| Compound | Symmetry | System | Theory | V/N [Å³ per atom] | observed |
|---|---|---|---|---|---|
| In$_3$BP$_3$As | R3m, #160 | - | HSE06 | 22.8 | - |
| ZrTi2CuIn2 | I4/mmm | - | MACE-MPA-0 (machine-learned potential) | 18.5 | - |
| Nb$_3$Au$_2$ | I4/mmm, #139 | under uniaxial strain of +1.5% in the [100] direction | HSE06 | 17.6 | unstrained Nb3Au2 (I4/mmm): volume = 17.34 Å³/atom (diffraction) |
| In$_3$Al$_2$P$_2$As$_3$ | R3m, #160 | - | HSE06 | 25.1 | - |
| ZnSc$_2$SnN$_4$ | I$\bar{4}$, #82 | - | MACE-MPA-0 (machine-learned potential) | 14.3 | - |
| Zn6S3Te2Se | C2 | - | PET-OMat-S (machine-learned potential) | 23.7 | - |
| NbRuIrCo | Pmmm, #47 | under 4.5 GPa | PET-OMat-S (machine-learned potential) | 13.8 | - |
| KNaPb$_2$Br$_6$ | R3, #146 | under uniaxial strain of +1.6% in the [1$\bar{1}$00] direction | PET-OMat-S+D3(BJ) (machine-learned potential) | 35.4 | - |